crystal & symmetry & system & functional & remark & result & expt. \\
\hline
Sc$_{6}$FeCoAg$_{4}$ & Amm2, no. 38 & - & DFT (PBEsol) & - & density of states within about 0.4 eV of the Fermi level 0.774 states/eV per atom; energy of mixing from Sc3CoAg2 and Sc3FeAg2 in the Cmmm structure 0.188 meV/atom & - \\
wurtzite indium arsenide & P6$_{3}$mc, no. 186 & substitutional palladium impurity at the indium site (Pd$_\text{In}$), x_Pd = 5.56% & HSE06 hybrid DFT & doubtful & net spin moment of the cell 0.250 μB; largest spin moment on one atom 0.059 μB & - \\
(0 1 0)-oriented Ag$_{5}$SnSe$_{6}$ surface & C2/m, no. 12 & 17.3 Å thick film & r2SCAN meta-GGA & - & work function 5.10 eV & - \\
CaIn$_{3}$ & P6$_{3}$/mmc, no. 194 & substitutional hafnium impurity at the calcium site (Hf$_\text{Ca}$), 1 in every 6 substituted & rev-vdW-DF2 & - & density of states within about 0.4 eV of the Fermi level 0.488 states/eV per atom & - \\
LuAuSi & P$\bar{6}$m2, no. 187 & - & r2SCAN meta-GGA & - & volume 19.0 Å³ per atom & volume = 18.79 Å³/atom (diffraction) \\
ordered TiS$_{0.5}$Te$_{1.5}$ & Pm, no. 6 & - & rVV10 & - & volume 26.3 Å³ per atom & - \\
Ti5MoZn4 & P4/mmm & - & r2SCAN meta-GGA & - & density of states within about 0.4 eV of the Fermi level 0.770 states/eV per atom & - \\
(0 1 0)-oriented Li$_{5}$ReN$_{4}$ surface & Pmmn, no. 59 & 13.4 Å thick film & DFT-LDA & - & electron affinity 1.87 eV & - \\
(0 0 1)-oriented Ir$_{2}$Co$_{5}$ surface & C2/m, no. 12 & 11.2 Å thick film & DFT (PBEsol) & doubtful: two programs disagree under PBEsol & density of states within about 0.2 eV of the Fermi level 1.773 states/eV per atom & - \\
Ti$_{2}$PtPdGe$_{2}$ & Pm, no. 6 & neutral germanium vacancy (V$_\text{Ge}$) (site 7 of 8), simulation box of 48 atoms & r2SCAN meta-GGA & - & mean outward shift of the defect site's first shell of neighbours 0.023 Å; largest shift of a host atom 0.047 Å & - \\
Zr5TiZn4 & P4/mmm & neutral Zn vacancy (site 1 of 2), 40-atom cell & r2SCAN meta-GGA & - & mean outward shift of the defect site's first shell of neighbours -0.075 Å; largest shift of a host atom 0.090 Å & - \\
TaCu$_{5}$ & - & (101) thin film, approximately 10 Å in thickness, {301}-oriented in the parent tetragonal frame, rhodium in place of the outermost copper & DFT (PBEsol) & - & density of states within about 0.2 eV of the Fermi level 0.719 states/eV per atom & - \\
RbY2TlS4 & P-6m2 & (11-20) surface, 4.0 Å film & HISS & - & electron affinity 2.13 eV & - \\
NaCN$_{4}$H$_{3}$O & Pmma, no. 51 & free-standing 2D crystal, 2-layer-thick film & MS1 & doubtful & hole mass (harmonic mean over directions) 2.252 m_e & - \\
MnCl4 & P2/c & neutral Cl interstitial, 30-atom cell, Cl-rich & rVV10 & - & formation energy 0.84 eV & - \\
SrIn$_{5}$ & Cmmm, no. 65 & - & MACE-MPA-0 (machine-learned potential) & - & shear modulus (Hill average) 10.70 GPa; Young's modulus (Hill average) 28.56 GPa; Poisson's ratio (Hill average) 0.334; longitudinal speed of sound in a polycrystal 2.583 km/s; transverse speed of sound in a polycrystal 1.288 km/s; elastic Debye temperature 141.0 K & - \\
Sb$_{2}$SnSe$_{5}$ & P1, no. 1 & neutral antimony vacancy (V$_\text{Sb}$) (site 1 of 2), 32-atom supercell, referenced to the pure elements & mBEEF & doubtful: it includes the strain energy of another functional's geometry & formation energy 1.18 eV & - \\
Nb4GaC2 & R-3m & neutral Ga-on-C antisite, 28-atom cell & r2SCAN meta-GGA & - & mean outward shift of the defect site's first shell of neighbours 0.194 Å; largest shift of a host atom 0.218 Å & - \\
ordered Mg$_{0.75}$Zn$_{0.25}$O & P$\bar{4}$3m, no. 215 & substitutional phosphorus impurity at the oxygen site (P$_\text{O}$), 1 in every 16 substituted & r2SCAN+D3(BJ) & doubtful: it includes the strain energy of another functional's geometry & substitution energy 7.27 eV & - \\
NaFeH$_{3}$ & P6$_{3}$/mmc, no. 194 & - & PET-OMat-S (machine-learned potential) & - & lowest optical phonon at the zone centre (negative if imaginary) 50.59 cm⁻¹ & - \\
(10$\bar{1}$1)-oriented magnesium hafnate surface & R$\bar{3}$, no. 148 & 8.7 Å thick film & DFT-LDA & doubtful: it includes the strain energy of another functional's geometry & surface energy 1.75 J/m² & - \\
MnGaGe & P4/nmm & In substituting for Ge, 1 in 8 & HSE06 hybrid DFT & - & density of states within about 0.4 eV of the Fermi level 0.274 states/eV per atom; spin polarisation near the Fermi level -5.31 %; largest spin moment on one atom 4.006 μB & - \\
YRu2Zn2C & P4/mmm & - & BLYP & - & density of states within about 0.4 eV of the Fermi level 0.487 states/eV per atom & - \\
NaLiMnBr$_{2}$Cl$_{2}$ & Pm, no. 6 & - & r2SCAN meta-GGA & - & shear modulus (Hill average) 12.64 GPa; Young's modulus (Hill average) 31.59 GPa; largest spin moment on one atom 4.581 μB; energy of mixing from Li2MnBr2Cl2 and Na2MnBr2Cl2 in the Pmm2 structure -1.322 meV/atom; Poisson's ratio (Hill average) 0.250; longitudinal speed of sound in a polycrystal 3.484 km/s & - \\